Calculated properties

At the rev-vdW-DF2 level, ordered Sn0.5Ge0.5S0.5Se0.5 (space group Pm, monoclinic) shows a V/N of 24.2 Å³ per atom.
At the DFT (PBE) level, La2SSe2 (space group P-6m2, hexagonal) ((10-10)-plane biaxial strain: +1.2%) shows a total energy per atom referenced to zero strain of 1.908 meV/atom and an average in-plane stress (tensile positive) of 0.734 GPa.
Experiment gives Cs2SnCl6 (Fm-3m) a refractive index of 1.672 (cubic, at 589 nm). At the DFT (PBEsol) level, vacancy-ordered double perovskite cesium hexachlorostannate shows a lowest zone-center optical phonon frequency (negative if imaginary) of 46.31 cm⁻¹, an average electronic part of the relative permittivity of 2.976, a n_avg (long-wavelength limit, mean over directions) of 1.725 and a birefringence n_∥ − n_⊥ relative to the optic axis of 0.000.
Experimentally, Pb2O3 (P21/c) has a volume of 15.28 Å³/atom (diffraction). According to DFT (PBEsol), lead sesquioxide (space group P21/c, monoclinic) has a V/N of 15.4 Å³ per atom.
As measured, CaMg2Bi2 (P-3m1) has a hole mass of 0.46 m_e (single crystal, density-of-states mass from room-temperature Seebeck and Hall data). At the PBE+D3(BJ) level, CaMg2Bi2 (space group P-3m1) shows a hole effective mass m_h* harmonically averaged over directions of 0.102 m_e.
At the DFT (PBEsol) level, intermetallic W3Mo3Co7 (space group R3m, rhombohedral) shows a cell parameter a of 4.688 Å, a c-axis lattice parameter of 25.29 Å, a density of 12.96 g/cm3 and an average nearest-neighbor distance ⟨d_NN⟩ of 2.461 Å.
At the GLLB-SC level, CdHgZnTe3 (space group Imm2) (+3% biaxial strain in the (001) plane) shows an effective mass of electrons of 0.04 m_e.
According to GFN1-xTB (tight binding), zinc-blende SiGe (space group F-43m) has a V/N of 23.1 Å³ per atom.
At the DFT (PBE) level, ordered In0.5Ga0.5P0.5As0.5 (space group Cm, monoclinic) shows a V/N of 25.0 Å³ per atom.
At the vdW-DF-cx level, Ag5CuSn6 (space group P-3m1) (-1.5% biaxial strain in the (0001) plane, other dimensions held) (remark: doubtful) shows a total energy per atom referenced to zero strain of 5.234 meV/atom.
According to revTPSS, Mg3Al2N4 (magnesium aluminum nitride) (space group C2/c, monoclinic) (remark: doubtful) has a hole effective mass m_h* harmonically averaged over directions of 0.702 m_e.
At the r²SCAN+D3(BJ) level, ordered Cd0.5Hg0.5Se (space group P-4m2, tetragonal) shows a V/N of 28.8 Å³ per atom.
According to DFT-LDA, Zn8S7Se (space group P3m1) has a calculated minimum vertical band gap of 1.637 eV.
According to PET-OMat-S (machine-learned potential), NiSe (space group P42/mmc) (-1.5% uniaxial strain along [001]) has a total energy per atom referenced to zero strain of 1.384 meV/atom and a uniaxial stress (tension positive) of -1.535 GPa.
According to DFT (PBEsol), a nanosheet of ordered In0.5Ga0.5S has an average in-plane Young's modulus of the sheet of 64.26 N/m.
As measured, FeSb2 (Pnnm) has a volume of 20.32 Å³/atom (diffraction). According to DFT (PBEsol), FeSb2 (space group I4/mcm) has a V/N of 18.6 Å³ per atom.
According to r2SCAN meta-GGA, Cu2HgSiTe4 (space group C2, monoclinic) has a V/N of 28.1 Å³ per atom.
At the r2SCAN meta-GGA level, intermetallic HfAu2 (space group I4/mmm, tetragonal) shows an average DOS within approximately ±0.2 eV of the Fermi level of 0.473 states/eV per atom and a Fermi velocity averaged over the Fermi surface of 3.266 10⁵ m/s.
According to PBE+U, Cr3CoAg3O8 (space group C2/m) has a formation enthalpy of -1.54 eV per atom.
At the DFT-LDA level, Al2SeTe2 (space group R-3m) (remark: doubtful: it includes the strain energy of another functional's geometry) shows a formation enthalpy of -0.45 eV per atom.
At the PW91 level, rock-salt InN (space group Fm-3m) shows an average DOS within approximately ±0.4 eV of the Fermi level of 0.043 states/eV per atom.
At the PET-OMat-S (machine-learned potential) level, TiVC (space group P3m1) shows a Hill shear modulus of 59.86 GPa, a Young's modulus (Voigt–Reuss–Hill average) of 161.1 GPa, a single-crystal elastic constant C11 of 363.8 GPa, a single-crystal elastic constant C12 of 100.4 GPa, a single-crystal elastic constant C13 of 76.11 GPa and a single-crystal elastic constant C33 of 335.3 GPa.
At the HSEsol level, α-cristobalite-like carbon dioxide (space group P41212, tetragonal) shows a calculated VBM–CBM gap of 8.90 eV.
According to DFT (PBE), intermetallic ZrMnAuIn (space group P4mm, tetragonal) ((110)-plane biaxial strain: +1%) has a calculated VBM–CBM gap of 0.00 eV.
At the DFT (PBE) level, α-titanium (+1.5% uniaxial strain parallel to [1-100]) shows an average DOS within approximately ±0.2 eV of the Fermi level of 1.104 states/eV per atom, a total energy per atom referenced to zero strain of 1.451 meV/atom and a uniaxial stress (tension positive) of 1.732 GPa.
According to DFT (PBE), intermetallic Au3Pd2Cu2Al2 (space group P3m1, trigonal) has an average DOS within approximately ±0.2 eV of the Fermi level of 0.343 states/eV per atom.
At the DFT (PBEsol) level, intermetallic RuCoAl2 (space group P21, monoclinic) ((100)-plane biaxial strain: -1.5%) shows a calculated VBM–CBM gap of 0.00 eV.
According to rSCAN, Li2GeMoO6 (space group R-3, rhombohedral) (P = 6 GPa) has a hole effective mass m_h* harmonically averaged over directions of 1.872 m_e.
At the DFT (PBE) level, LiBe2SiGe (space group P4/nmm, tetragonal) (under biaxial strain of -1.5% in the (001) plane, other dimensions fixed) shows an average nearest-neighbor distance ⟨d_NN⟩ of 2.363 Å, a distance from beryllium to the closest atom in its first coordination shell of 2.188 Å and a distance from beryllium to the furthest atom in its first coordination sphere of 2.377 Å.
At the DFT (PBE) level, NaGdGa6 (space group P4/mmm) (-3% biaxial strain in the (110) plane) shows a magnetic moment of 0.88 Bohr magnetons per atom.
According to HSE06+D3(BJ), silicon diselenide (space group I-42d, tetragonal) (keeping the SiS2 lattice) has a calculated minimum vertical band gap of 2.656 eV.
According to PET-OMat-S (machine-learned potential), ordered Mg0.125Zn0.875O (space group Pm, monoclinic) ((010)-plane biaxial strain: +0.8%) has a V/N of 12.5 Å³ per atom.